Co3MoB2 (space group #191), using the NbCo3B2 cell parameters; TASK; calculated band gap 0.00 eV
SnZnCuAgSe4 (space group #5), C2-type ordering; HSE06 hybrid DFT; calculated band gap 0.97 eV; vs measured: SnZnCuAgSe4 (alloy, I-4): band gap 1.12 eV (film)
4H-tin disulfide, 6 GPa; HSE06+D3(BJ); calculated band gap 1.64 eV; vs measured: SnS2 (4-layer polytype, P63mc) at ambient pressure: band gap 2.22 eV (optical absorption)
CoSc2As (space group #38), under biaxial strain of +2.4% in the (010) plane; WC; calculated band gap 0.00 eV
Bi4As2Se3 (space group #164); r2SCAN+D4; calculated band gap 0.61 eV
Ni8IrCoNb2 (space group #115); optPBE-vdW; calculated band gap 0.00 eV
SnMg2Si2O8 (space group #12); B3LYP; calculated band gap 5.83 eV
SnCaC2O6 (space group #148), ε_biax = +3% in the (0001) plane, all other strains zero; HSE06 hybrid DFT; calculated band gap 4.91 eV